r2SCAN+rVV10 gives Ba4SiP4 (space group #218) a lattice contribution to the thermal conductivity at 300 K, maximized over direction (Boltzmann equation, r2SCAN functional) of 2.42 W/m·K.
DFT (r2SCAN) predicts that Ce6ScO12 (space group #148) has a calculated density of 6.35 g/cm^3, a formation energy ΔE_cp relative to the most competing phases of 10 meV/atom and an energy of cohesion of 7.01 eV atom⁻¹.
r2SCAN+rVV10 gives SrCo2Ge2 (space group #139) a B_0 of 71 GPa.
r2SCAN, on the structure from HSE06, of the electrons alone, at long wavelengths gives ferroelectric lithium tantalate (space group #161) a r2SCAN refractive index of 2.148 and a birefringence calculated with r²SCAN of 0.010. Experiment gives it a refractive index of 2.176 (trigonal, at 633 nm) and a size of the birefringence of 0.006 (single crystal, at 589 nm).
r2SCAN+D4 gives Ag3Al4 (space group #166) a shear modulus μ of 42 GPa and an E-modulus of 112 GPa.
DFT (r2SCAN) gives ZrTi2N (space group #194) a ΔE_f of -0.99 eV atom⁻¹.
hybrid DFT (HSE06) predicts that Pr2TiO5 (space group #62) (remark: 4f levels left out) has a calculated bandgap energy of 5.16 eV.
DFT (r2SCAN) gives TbMn6Sn4Ge2 (space group #191) (remark: 4f moments left out) a maximum magnetic moment on an individual atom of 3.49 μB, a magnetization of 0.00 T, an abs(P(E_F)) of 0.00 % and an energy gain of the FM state over the most stable alternative spin configuration of -18 meV per magnetic atom.
r2SCAN+rVV10, with independent particles gives La2Rh3Bi2 (space group #59) an extinction coefficient κ of the film at a wavelength of 365 nm of 2.22 and a refractive index n of the film at 365 nm of 2.71.
r2SCAN+rVV10 predicts that the (11-20) surface plane of Pt2In3 (space group #164) has a work function Φ of 4.65 eV.
r2SCANh gives YBiO3 (space group #161) a calculated smallest direct gap of 4.57 eV, a calculated energy gap including spin-orbit interaction of 3.92 eV, a calculated density of 7.19 g/cm^3 and a formation energy ΔE_cp relative to the most competing phases of 74 meV/atom. Measurements on YBiO3 (defective fluorite-type cubic, Fm-3m) find a smallest direct gap of 3.6 eV (film, spectroscopic ellipsometry and optical transmission).
DFT (r2SCAN) predicts that CaZn2F6 (space group #162) has a calculated density of 4.06 g/cm^3, a formation energy ΔE_cp relative to the most competing phases of 17 meV/atom and an energy of cohesion of 4.27 eV atom⁻¹.
DFT (r2SCAN) gives platinum silicide (space group #198) a current spin polarisation (positive for majority spin) of 0.00 %, a minimum plasma energy ħω_p over all directions of 1.14 eV, a largest plasma energy ħω_p along any direction of 1.14 eV, a ρλ of 112.2 10⁻¹⁶ Ω m², a ρλ along the best axis of 112.2 10⁻¹⁶ Ω m² and a (ρλ)_max (worst axis) of 112.2 10⁻¹⁶ Ω m².
hybrid DFT (HSE06) gives Cu2SiSe3 (space group Cc) a calculated smallest direct gap of 1.50 eV, a calculated density of 5.16 g/cm^3 and a formation energy ΔE_cp relative to the most competing phases of -19 meV/atom. In the lab, it shows a density of 5.15 g/cm³ (β, monoclinic).
DFT (r2SCAN) predicts that the (110) surface plane of TiW2Re (space group #71) has a specific surface energy of 3.50 J/m^2.
r2SCAN with the coupling to phonons gives Ho3GeSe2 (space group #71) a linear specific heat coefficient γ_el (r2SCAN, incl. any SOC correction) of 4.45 mJ/(mol K²).
phonons at Γ and the response to a field (r2SCAN+rVV10) gives ScInTe3 (space group #160) (temperature: 600, bands: hse06, carriers: electrons, doping: 19) a static relative permittivity supplied to AMSET of 14.7 and an effective energy of the polar optical phonons of 22 meV.
DFT-PBEsol gives half-Heusler MgPdSb (space group F-43m) a B_0 of 90 GPa.
DFT (r2SCAN) gives rubidium lithium molybdate (space group #9) a B_0 of 23 GPa.
r2SCAN+rVV10 gives CeMg2Si2-type BaPd2As2 a ΔE_f of -0.85 eV atom⁻¹.
DFT (r2SCAN) gives Sr3CaO4 (space group #65) a lattice contribution to the thermal conductivity at 300 K, maximized over direction (Boltzmann equation, r2SCAN functional) of 7.37 W/m·K.
hybrid DFT (HSE06) gives Li2TeCl6 (space group #162) a calculated smallest direct gap of 3.30 eV.
strained cells' levels (r2SCAN, without spin-orbit coupling) gives K2HgSnSe4 (space group #121) a hole deformation potential Ξ_h of 0.7 eV.
hybrid DFT (HSE06) predicts that AgMg2InTe4 (space group #31) has a calculated bandgap energy of 2.07 eV.
r2SCAN+rVV10 predicts that NaZn4As3 (space group R-3m) has a net magnetization of 0.00 Bohr magnetons per atom.
r2SCAN+rVV10 predicts that the (010) surface plane of Mg2GaSbN4 (space group #7) has a VBM depth below vacuum of 5.35 eV.
HSE06+D3 predicts that aluminum monosulfide (space group #160) has a ΔE_f of -0.97 eV atom⁻¹.
perturbation theory (r2SCAN) gives Bi3InSe6 (space group #160) an electronic contribution to the dielectric constant as entered in AMSET of 13.9.
PBE0 predicts that Sr4CaO5 (space group I4/m) (remark: without LO-TO splitting) has a top zone-centre optical mode of 379 cm⁻¹.
r2SCAN+U+rVV10 predicts that Na2NiO2 (space group #36) has a ΔE_f of -1.34 eV atom⁻¹.
DFT (r2SCAN) gives PdCd2In (space group #194) a root mean square Fermi velocity of 11.34 10⁵ m/s.
DFT (r2SCAN) predicts that HfTaC2 (space group R-3m) has a B_0 of 292 GPa.